Calculated properties

Q: What does HSE06 give for the (110) face of gallium aluminum antimonide (GaAlSb2) (#122) (4.3 Å thick layer)?
A: The theoretical minimum direct band gap is 1.976 eV.

Task: estimate the HSE06 result for the SnCd4S3Te2 (11-20) surface (#160) (8.3 Å thick layer).
Answer: theoretical minimum direct band gap 2.090 eV

Task: estimate the sX-LDA result for the CdMgSSe (110) surface (#31) (10.8 Å thick layer).
Answer: theoretical minimum direct band gap 2.573 eV

Q: What does PBEsol give for the Yb2OS2 (010) surface (#14) (13.4 Å thick layer) (remark: 4f levels left out)?
A: The theoretical minimum direct band gap is 2.397 eV.

Q: What does r²SCAN+D3(BJ)+SOC give for K6AsBi (#187) (remark: doubtful: the gap is so narrow that the bands may be crossed or inverted)?
A: The theoretical minimum direct band gap is 0.117 eV.

Task: estimate the HSEsol result for the (010) face of potassium bromide (KBr2) (#12) (4.9 Å thick layer).
Answer: theoretical minimum direct band gap 3.490 eV

Task: estimate the HISS result for a two-dimensional (2D) nanosheet of InSb5Te9 (#8) (thickness 1 layer).
Answer: theoretical minimum direct band gap 1.150 eV

Task: estimate the HSE06 result for the (001) face of tin germanide (SnGe) (#51) (H-terminated 6.2 Å slab).
Answer: theoretical minimum direct band gap 1.377 eV

Task: estimate the HSE06 result for calcium tin telluride (Ca2SnTe3) (#164).
Answer: theoretical minimum direct band gap 1.771 eV and hole effective mass (harmonic mean over directions) 0.373 m0

Task: estimate the HSE12 result for the (010) face of barium yttrium oxide (Ba2Y2O5) (#12) (6.4 Å thick layer).
Answer: theoretical minimum direct band gap 3.511 eV

Q: What does r2SCAN give for sodium indium bromide (Na4InBr5) (#87)?
A: The theoretical minimum direct band gap is 2.950 eV.

Q: What does HSE06 give for the (010) surface of MgAgInSe3 (Cm) (4.2 Å film)?
A: The theoretical minimum direct band gap is 2.743 eV.

Task: estimate the HSE06+D3(BJ) result for a sheet of kermesite (Sb2OS2) (P-1) (1 layer).
Answer: theoretical minimum direct band gap 2.753 eV

Task: estimate the LDA result for the (100) face of magnesium zinc oxide (MgZnO2) (#51) (10.6 Å thick layer).
Answer: theoretical minimum direct band gap 2.416 eV
When MgZnO2 (alloy, P63mc) is measured, the band gap is 4.5 eV (film).

Task: estimate the HSE06 result for niobium oxide (NbO2) (#14).
Answer: theoretical minimum direct band gap 1.589 eV

Task: estimate the optB88-vdW result for the (100) face of potassium cadmium arsenide (KCdAs) (#129) (4.5 Å thick layer).
Answer: theoretical minimum direct band gap 0.641 eV

Task: estimate the HSE12s result for the (11-20) surface of PdPbF6 (R-3m) (7.3 Å film).
Answer: theoretical minimum direct band gap 4.306 eV

Q: What does r²SCAN+D3(BJ)-ATM+SOC give for Zn3Mg2S4Se (#8)?
A: The theoretical minimum direct band gap is 2.674 eV.

Task: estimate the PBEsol result for ZnAgPS4 (#82).
Answer: theoretical minimum direct band gap 2.382 eV
Experimentally, ZnAgPS4 (Pna21) has an optical gap of 2.76 eV (at an unstated temperature).

Task: estimate the HSE06 result for the (100) surface of NaAgIn2Te4 (I-42m) (9.6 Å film).
Answer: theoretical minimum direct band gap 1.355 eV

Q: What does HSE06 give for Ca4N2BrI (R-3m)?
A: The theoretical minimum direct band gap is 3.506 eV and the hole effective mass (harmonic mean over directions) is 0.643 m0.

Task: estimate the HSE06 result for the (110) face of cesium lutetium silver fluoride (Cs2LuAgF6) (#225) (6.4 Å thick layer).
Answer: theoretical minimum direct band gap 5.093 eV

Q: What does HSE06 give for the (11-20) face of lead cadmium tin selenide (Pb2CdSnSe4) (#160) (8.4 Å thick layer)?
A: The theoretical minimum direct band gap is 1.684 eV.

Q: What does LDA give for PoBiBr (P3m1)?
A: The theoretical minimum direct band gap is 0.640 eV.

Q: What does r²SCAN+D3(BJ) give for the LaBaNO (100) surface (#29) (3.7 Å thick layer)?
A: The theoretical minimum direct band gap is 1.100 eV.

Q: What does HSE06 give for the AlB3As4 (11-20) surface (#160) (7.0 Å thick layer)?
A: The theoretical minimum direct band gap is 1.661 eV.

Task: estimate the EV93 result for the (001) surface of YAgSe2 (P212121) (13.6 Å film).
Answer: theoretical minimum direct band gap 1.588 eV

Task: estimate the GLLB-SC result for a two-dimensional (2D) nanosheet of 1T-SnSSe (3 monolayers).
Answer: theoretical minimum direct band gap 1.784 eV

Q: What does r²SCAN+D4 give for the (11-20) surface of Li2Ba2PSb (P-6m2) (9.4 Å film)?
A: The theoretical minimum direct band gap is 1.116 eV.

Task: estimate the r2SCAN result for the Hg3MgS3Se (11-20) surface (#160) (8.3 Å thick layer).
Answer: theoretical minimum direct band gap 1.388 eV

Task: estimate the HSE06 result for the (100) face of cadmium mercury zinc sulfide (CdHg2ZnS4) (#121) (5.7 Å thick layer).
Answer: theoretical minimum direct band gap 2.235 eV

Task: estimate the HSE06 result for the (11-20) surface of GaAl3P2As2 (P3m1) (3.9 Å film).
Answer: theoretical minimum direct band gap 2.909 eV